Computed values

When bromine replacing chlorine in sodium indium chloride Na$_3$InCl$_6$ in R-3 (1 in 18) is calculated with HSE06, the calculated largest E$_g$ near the Fermi energy is 4.692 eV and the calculated occupied-unoccupied gap is 4.692 eV.

When Al substituting for Ga in Ga2Se2Te in I41md (25% Al) is calculated with PBEsol, the calculated largest E$_g$ near the Fermi energy is 1.549 eV and the calculated occupied-unoccupied gap is 1.549 eV.

When a neutral cadmium antisite on the zinc site in ordered Mg$_{0.25}$Cd$_{0.5}$Zn$_{0.25}$O in C2/m (32-atom cell) is calculated with HSE06, the calculated largest E$_g$ near the Fermi energy is 2.036 eV and the calculated occupied-unoccupied gap is 2.036 eV.

When spinel Mg$_2$GeO$_4$ is calculated with GW (G₀W₀@r2SCAN), the calculated largest E$_g$ near the Fermi energy is 6.066 eV and the calculated occupied-unoccupied gap is 6.066 eV. Experiment gives Mg2GeO4 (spinel, Fd-3m) an optical gap of 5.1 eV (film, spectroscopic ellipsometry).

When iodine replacing bromine in RbBrCl$_2$ in R-3m (1 in 12) is calculated with HSE06, the calculated largest E$_g$ near the Fermi energy is 3.413 eV and the calculated occupied-unoccupied gap is 3.413 eV.

When 4H-SnS$_2$ in P6$_3$mc is calculated with DD-PBE0, the calculated largest E$_g$ near the Fermi energy is 2.202 eV and the calculated occupied-unoccupied gap is 2.202 eV. When it is measured, the band gap is 2.22 eV (4-layer polytype, optical absorption).

We ran HSE06 on germanium replacing tin (3-fold site) in α-SnF$_2$ in C2/c (12.5% Ge) and found that its calculated largest E$_g$ near the Fermi energy is 4.167 eV and its calculated occupied-unoccupied gap is 4.167 eV.

We ran OFR2 on scheelite-type YVO4 in I41/a and found that its calculated largest E$_g$ near the Fermi energy is 2.896 eV and its calculated occupied-unoccupied gap is 2.896 eV. As measured, YVO4 (I41/amd) has a band gap of 3.5 eV (host of activated phosphor).

We ran rev-vdW-DF2 on silver replacing potassium in potassium zinc oxide K$_2$ZnO$_2$ in Ibam (1 in 12) and found that its calculated largest E$_g$ near the Fermi energy is 1.543 eV and its calculated occupied-unoccupied gap is 1.543 eV.

When selenium replacing chlorine in silver zinc chloride Ag$_2$ZnCl$_4$ in I-4 (3.12% Se) is calculated with HSE06, the calculated largest E$_g$ near the Fermi energy is 2.002 eV, the calculated occupied-unoccupied gap is 1.516 eV, the total spin magnetic moment of the cell is 1 Bohr magnetons and the highest spin magnetic moment among all atomic sites is 0.447 Bohr magnetons.

When MgCdSTe in R3m is calculated with WC, the calculated largest E$_g$ near the Fermi energy is 0.406 eV and the calculated occupied-unoccupied gap is 0.406 eV.

We ran LDA on bismuth replacing molybdenum (site 1 of 2) in ordered W$_{0.5}$Mo$_{0.5}$S$_{1.5}$Se$_{0.5}$ in Imm2 (1 in 4) and found that its calculated largest E$_g$ near the Fermi energy is 0.288 eV and its calculated occupied-unoccupied gap is 0.000 eV.